Calculated properties

Crystal  Space group  Case  Theory  Remark  Result  experiment
Cd2ZnS3  C2, no. 5  +1% biaxial strain in the (001) plane  DFT-PBE  -  reciprocal of the direction-averaged inverse hole effective mass 0.322 m₀  -
W2MoReS8  P3m1, no. 156  +3% shear strain between [1-100] and [0001]  GFN1-xTB (tight binding)  doubtful: it relaxed to a cell whose proportions differ from the given one's by over 8%  DOS within ~0.4 eV of EF 0.239 states/eV per atom; strain energy 0.375 meV atom⁻¹; shear stress component 0.221 GPa  -
SnZrSe4  P-3m1  -  rev-vdW-DF2  doubtful: the gap is so narrow that the bands may be inverted  me* 0.41 m₀  -
Pb2HfNbO6  P4/mmm  -  DFT (LDA)  -  DOS within ~0.2 eV of EF 0.353 states/eV per atom  -
ScAlBN3  P3m1, no. 156  -  DFT (LDA)  -  enthalpy of formation -1.31 eV atom⁻¹  -
Ta2AlCN2  Pm  -  DFT (r2SCAN)  -  cell volume per atom 11.2 Å³ per atom  -
Zn8SSe4Te3  P3m1, no. 156  -  PET-OMat-S (machine-learned potential)  -  cell volume per atom 25.4 Å³ per atom  -
TaTi3  Fm-3m, no. 225  -  DFT-PBE  -  bulk modulus 124 GPa  -
CsAgCl2  P-3m1  -  DFT (r2SCAN)  -  cell volume per atom 29.6 Å³ per atom  CsAgCl2 (Cmcm): volume 29.84 Å³/atom (diffraction)
NiSi2  Fm-3m, no. 225  -  DFT-PBEsol  -  bulk modulus 158 GPa  -
TaHf2NbSi4  Pmmm, no. 47  -  MACE-MPA-0 (machine-learned potential)  -  cell volume per atom 16.7 Å³ per atom  -
α-NaOH  -  +4.5% biaxial strain in the (001) plane, other dimensions held  DFT-PBEsol  doubtful  reciprocal of the direction-averaged inverse hole effective mass 1.347 m₀  -
TiS2  P-3m1  on the lattice of SnS2  optB88-vdW  -  C44 10.03 GPa; ν_VRH 0.047  -
Bi2AlFeO6  R3, no. 146  +3% uniaxial strain along [0001], other dimensions held  DFT-PBEsol  not the ground state  largest single-site spin moment (m_max) 3.947 μB; strain energy 4.856 meV atom⁻¹; uniaxial tensile stress (negative in compression) 4.756 GPa  -
CsCuO2  Cmcm, no. 63  +1.5% biaxial strain in the (001) plane  DFT-PBE  doubtful  reciprocal of the direction-averaged inverse hole effective mass 2.314 m₀  -
gamma-CuI  F-43m  -  DFT-PBEsol  -  lattice parameter a 5.943 Å; density ρ 6.028 g/cm^3; avg. NN distance rNN 2.573 Å  a = 6.09 Å (300 K), density 5.6 g/cm³
ordered Ta0.5Nb0.5Sb  Imm2, no. 44  -  DFT-PBE  -  cell volume per atom 21.7 Å³ per atom  -
K4Fe2O5  P21/c, no. 14  -  PBE+U  -  net magnetic moment μ 0.00 Bohr magnetons per atom  -
LaBi2ScO6  R3  -  DFT-PBE  -  density ρ 7.258 g/cm^3; avg. NN distance rNN 2.213 Å; lattice parameter a 6.039 Å; lattice constant c 15.16 Å; ⟨d⟩ from the Sc site to its 6 NNs 2.176 Å  -
Cs2CuAsBr6  P4/mmm, no. 123  -  DFT-PBEsol  -  enthalpy of formation -1.09 eV atom⁻¹  -
cubic HfO2  Fm-3m, no. 225  -  WC  doubtful: it includes the strain energy of another functional's geometry  total-energy difference E − E_P21/c 61.29 meV atom⁻¹  -
L12 TiRh3  -  -  DFT-PBEsol  without LO-TO splitting  highest phonon wavenumber at q = 0 (without LO–TO splitting) 224 cm^-1  -
tetragonal ZrO2  -  at 3 GPa  DFT (LDA)  -  static dielectric constant κ 35.8  ZrO2 (tetragonal, P42/nmc) at ambient pressure: static permittivity 26 (ceramic, 298 K, at 100 kHz)
Pb3HfNb2O9  Cmmm, no. 65  on the lattice of Pb3HfTi2O9  DFT (LDA)  -  avg. NN distance rNN 2.127 Å; ⟨d⟩ from the Nb site to its 6 NNs 1.969 Å  -
ordered Si0.5Sn0.5  I-4m2, no. 119  -  DFT-PBE  -  cell volume per atom 22.0 Å³ per atom  -
NiFe2  Fm-3m, no. 225  -  DFT-PBEsol  -  largest single-site spin moment (m_max) 2.723 μB  -
CaCdO2  P4/mmm, no. 123  -  DFT-PBE  -  cell volume per atom 15.0 Å³ per atom  -
LaScNb2O8  I-4, no. 82  -3% uniaxial strain along [001]  MACE-MPA-0 (machine-learned potential)  -  cell volume per atom 12.8 Å³ per atom  -
HfTaV4  R-3m, no. 166  -4.5% biaxial strain in the (11-20) plane  DFT-PBE  -  lattice constant c 24.27 Å; density ρ 10.18 g/cm^3; avg. NN distance rNN 2.581 Å; shortest V nearest-neighbour distance 2.416 Å; longest center-to-vertex distance in the V coordination polyhedron 3.109 Å; out-of-plane strain normal to (11-20) 6.223 %  -
CrTaSe4  P-6m2, no. 187  -  rev-vdW-DF2  doubtful  lattice parameter a 3.336 Å; lattice constant c 12.74 Å; density ρ 7.425 g/cm^3; avg. NN distance rNN 2.523 Å  -
TiPtS2Se2  P2/m, no. 10  -  PBE+D3(BJ)  -  cell volume per atom 19.3 Å³ per atom  -
hexagonal diamond Si  -  -  DFT-PBEsol  without LO-TO splitting  highest phonon wavenumber at q = 0 (without LO–TO splitting) 503 cm^-1  highest zone-centre phonon 516 cm⁻¹ (4-layer polytype, powder, Raman at room temperature)